| crystal | symmetry | case | theory | remark | result | experiment |
|---|---|---|---|---|---|---|
| Y2ScInN4 | Cmmm, #65 | - | hybrid DFT (HSE06) | - | calculated VBM–CBM gap 1.91 eV | - |
| WAlO4 | Cmmm, #65 | - | N12 | - | D(E) averaged from about 0.4 eV below to about 0.4 eV above EF 0.203 states/eV per atom | - |
| SrCuSb2 | P4/nmm, #129 | - | OFR2 | - | volume per atom 25.6 Å3/atom | - |
| CaTl2Bi2 | P6_3/mmc, #194 | - | DFT (LDA) | doubtful: it includes the strain energy of another functional's geometry | E_form -0.20 eV/atom | - |
| SrMn2N3 | Cmcm, #63 | - | DFT (LDA) | - | D(E) averaged from about 0.4 eV below to about 0.4 eV above EF 0.589 states/eV per atom | - |
| Ni2BiSbO8 | Imm2, #44 | - | DFT (LDA) | doubtful: it includes the strain energy of another functional's geometry | E_form -1.01 eV/atom | - |
| Y3Fe3Sn | Cmcm | - | hybrid DFT (HSE06) | - | D(E) averaged from about 0.4 eV below to about 0.4 eV above EF 0.538 states/eV per atom; spin polarization near the Fermi level -21.07 %; max. atomic spin moment ms 2.610 μ_B | - |
| Hf4ZrRh | P4/mmm, #123 | +1% strain along [001], no Poisson relaxation | MS2 | - | D(E) averaged from about 0.2 eV below to about 0.2 eV above EF 1.009 states/eV per atom | - |
| Mo2VTe4 | P-1 | on the lattice of Ti2VTe4 | PBEsol+DMFT | - | max. long-lived d moment (PM state) 2.641 μ_B; largest instantaneous d-shell magnetic moment 2.965 μ_B | - |
| Ag6SnSO8 | I4_1/amd, #141 | +2% biaxial strain parallel to (110) | MACE-MPA-0 (machine-learned potential) | - | strain energy per atom 2.778 meV/atom; mean in-plane stress σ∥ (positive = tensile) 1.394 GPa | - |
| Rb2GeBr3Cl2I | Cm, #8 | - | hybrid DFT (HSE06) | - | calculated VBM–CBM gap 1.38 eV | - |
| SrLaRu2Si2 | P4mm, #99 | - | hybrid DFT (HSE06) | - | elastic tensor component C33 20.57 GPa; elastic tensor component C44 28.43 GPa; Poisson's ratio from the Hill-averaged bulk and shear moduli 0.169; polycrystalline longitudinal sound velocity 4.000 km s⁻¹; vt (polycrystal) 2.524 km s⁻¹; ΘD (elastic) 291.8 K | - |
| 6R-tantalum(IV) sulfide | - | uniaxial [1-100] strain of -2.4% | r2SCAN+D3(BJ) | - | average transverse strain 0.509 % | - |
| MgAsP | Pna2_1, #33 | - | DFT-PBEsol | - | E_form -0.27 eV/atom | - |
| RuNi2Pt2Pd | P4/mmm, #123 | - | SCAN+rVV10 | - | net magnetization 0.32 Bohr magnetons per atom | - |
| Sr2W3O8 | C2/m, #12 | same cell size and shape as Sr2V3O8 | DFT (LDA) | doubtful: a missing or small moment may come from starting with too little spin, or none | D(E) averaged from about 0.4 eV below to about 0.4 eV above EF 0.462 states/eV per atom | - |
| BaNbAs2 | R-3m, #166 | - | DFT (r2SCAN) | - | E_form -0.86 eV/atom | - |
| In3Te4 | R-3m, #166 | uniaxial [1-100] strain of +1.6% | r2SCAN+D3(BJ) | - | volume per atom 31.2 Å3/atom | - |
| MgAg2MoSe4 | I-4, #82 | - | hybrid DFT (HSE06) | not the ground state; doubtful | electron effective mass m* 0.63 mₑ | - |
| Hf2VS6 | R-3, #148 | -1.5% biaxial strain parallel to (0001) | r2SCAN+D3(BJ) | - | net magnetization 0.11 Bohr magnetons per atom | - |
| Re3S5Se | P3m1, #156 | - | rev-vdW-DF2 | doubtful: it relaxed to a cell whose proportions differ from the given one's by over 8% | E_form -0.34 eV/atom | - |
| CSe2 (carbon diselenide) | P-3m1, #164 | - | SG4 | doubtful: it includes the strain energy of another functional's geometry | E_form 1.28 eV/atom | - |
| CoPdSi | P63/mmc | - | SevenNet-l3i5 (machine-learned potential) | - | elastic tensor component C44 48.27 GPa; Poisson's ratio from the Hill-averaged bulk and shear moduli 0.397; polycrystalline longitudinal sound velocity 5.731 km s⁻¹; vt (polycrystal) 2.366 km s⁻¹; ΘD (elastic) 344.0 K | - |
| Sc5GeS4 | I4/m | - | DFT (LDA) | - | D(E) averaged from about 0.2 eV below to about 0.2 eV above EF 0.449 states/eV per atom | - |
| K2UO4 (potassium monouranate) | I4/mmm, #139 | - | SevenNet-0 (machine-learned potential) | - | E_form -2.72 eV/atom | formation enthalpy -2.845 eV/atom (298.15 K, National Bureau of Standards evaluation of thermochemical measurements) |
| Cr4Co2CAs | P-3m1, #164 | same cell size and shape as Cr4Zn2CAs | DFT-PBEsol | - | D(E) averaged from about 0.2 eV below to about 0.2 eV above EF 1.212 states/eV per atom; spin polarization near the Fermi level -0.63 %; VRH shear modulus G 58.23 GPa; isotropic Young's modulus in the Voigt–Reuss–Hill (VRH) scheme 151.6 GPa; elastic tensor component C11 198.4 GPa; elastic tensor component C12 99.93 GPa | - |
| MgAl2GeO6 | P-3m1, #164 | - | rev-vdW-DF2 | - | optical reflectivity at a wavelength of 589 nm 9.229 %; index of refraction n for 589 nm light 1.870; extinction coefficient κ (λ = 589 nm) 0.058; index of refraction n for 193 nm light 2.067; extinction coefficient κ (λ = 193 nm) 0.286 | - |
| C11H17NO3 | P1 | - | r2SCAN+D4 | doubtful | electron effective mass m* 4.47 mₑ | - |
| Y4CuAg2In | R-3m | on the lattice of La4CuAg2In | DFT-PBEsol | - | D(E) averaged from about 0.2 eV below to about 0.2 eV above EF 0.860 states/eV per atom | - |
| InGa2B2Bi5 | R3m, #160 | +3.6% biaxial strain parallel to (0001) | DFT-PBEsol | - | D(E) averaged from about 0.2 eV below to about 0.2 eV above EF 0.213 states/eV per atom; mean in-plane stress σ∥ (positive = tensile) 2.778 GPa | - |
| TiIr2 | I41/amd | - | SevenNet-l3i5 (machine-learned potential) | - | E_form -0.74 eV/atom | - |
| Pb2CoWO6 (lead cobalt tungstate) | C2/m, #12 | - | CHGNet 0.3.0 (machine-learned potential) | - | lowest ω_opt(Γ) (< 0 if imaginary) 25.81 cm⁻¹ | - |